Computed values

When CsGeBrI2 in Pmm2 is calculated with PET-MAD-S 1.6 (machine-learned potential) (remark: without LO-TO splitting), the top zone-centre optical mode is 195 cm-1.
We ran PET-OMAD-S+D3(BJ) (machine-learned potential) on In3GaTe4 in P3m1 (remark: without LO-TO splitting) and found that its top zone-centre optical mode is 244 cm-1.
We ran LDA on Si6GeSn5 in Cm (remark: without LO-TO splitting) and found that its top zone-centre optical mode is 473 cm-1.
We ran MACE-MPA-0 (machine-learned potential) on MoSi3C4 in Cm (remark: without LO-TO splitting) and found that its top zone-centre optical mode is 788 cm-1.
When In2SeS in P63mc (at a pressure of 2 GPa) is calculated with PET-OMat-S+D3(BJ) (machine-learned potential) (remark: without LO-TO splitting), the top zone-centre optical mode is 283 cm-1.
When Ag5CdPb2 in Pmm2 is calculated with PET-OMAD-S (machine-learned potential) (remark: without LO-TO splitting), the top zone-centre optical mode is 152 cm-1.
We ran SevenNet-l3i5 (machine-learned potential) on ScAl3O6 in R3 (remark: without LO-TO splitting) and found that its top zone-centre optical mode is 699 cm-1.
When Ba3ZnP2S in P4/mmm (at 0.5 GPa) is calculated with PET-MAD-S 1.6 (machine-learned potential) (remark: without LO-TO splitting), the top zone-centre optical mode is 415 cm-1.
We ran SevenNet-0 (machine-learned potential) on WCoGe in P-62m (remark: without LO-TO splitting) and found that its top zone-centre optical mode is 268 cm-1.
When GaAlPAs in Pmm2 (+0.5% (001) biaxial strain) is calculated with PBEsol (remark: without LO-TO splitting), the top zone-centre optical mode is 427 cm-1.
We ran EAM (force field) on PdAg3 in I4/mmm (uniaxial strain ∥ [001]: +1.5%) (remark: without LO-TO splitting) and found that its top zone-centre optical mode is 183 cm-1.
When LiNbO3 in P4mm is calculated with MACE-MPA-0 (machine-learned potential) (remark: without LO-TO splitting), the top zone-centre optical mode is 737 cm-1. Experiment gives LiNbO3 (R-3) a highest zone-centre phonon of 738 cm⁻¹ (powder, Raman scattering).
When ScInGa2O6 in R3 is calculated with SevenNet-0+D3(BJ) (machine-learned potential) (remark: without LO-TO splitting), the top zone-centre optical mode is 639 cm-1.
We ran Tersoff (force field) on 2H-SiC in P63mc (-1.5% uniaxial strain along [0001], other dimensions held) (remark: without LO-TO splitting) and found that its top zone-centre optical mode is 1024 cm-1. Measurements on unstrained SiC (3C (zinc blende), F-43m) find a highest zone-centre phonon of 797.5 cm⁻¹ (292 K, FTIR reflectance).
We ran PBEsol on Ga7AlSb8 in P-4m2 (remark: without LO-TO splitting) and found that its top zone-centre optical mode is 330 cm-1.
We ran PBEsol on rocksalt LaP in Fm-3m (remark: without LO-TO splitting) and found that its top zone-centre optical mode is 170 cm-1.
We ran r2SCAN on a free-standing 2D crystal of InGaSe2 (remark: without LO-TO splitting) and found that its top zone-centre optical mode is 269 cm-1.
When BaCuInH6 in F-43m is calculated with PET-OMat-S (machine-learned potential) (remark: without LO-TO splitting), the top zone-centre optical mode is 985 cm-1.
We ran LDA on GeSi2 in Imm2 (+1.6% (001) biaxial strain) (remark: without LO-TO splitting) and found that its top zone-centre optical mode is 479 cm-1.
We ran MACE-MPA-0 (machine-learned potential) on CdZnSSe in Pmm2 (+1.5% (100) biaxial strain) (remark: without LO-TO splitting) and found that its top zone-centre optical mode is 245 cm-1.
We ran PBEsol on CsCl-type PdAl (remark: without LO-TO splitting) and found that its top zone-centre optical mode is 238 cm-1.
We ran PET-MAD-S 1.6 (machine-learned potential) on Ca3Zr3Sn2C2 in P-4m2 (remark: without LO-TO splitting) and found that its top zone-centre optical mode is 602 cm-1.
We ran MACE-MPA-0 (machine-learned potential) on K2ZrWCl6 in P-3m1 (remark: doubtful: it relaxed to a cell whose proportions differ from the given one's by over 8%; without LO-TO splitting) and found that its top zone-centre optical mode is 266 cm-1.
When TiNiCuAl in P4mm is calculated with PET-OMat-S (machine-learned potential) (remark: without LO-TO splitting), the top zone-centre optical mode is 291 cm-1.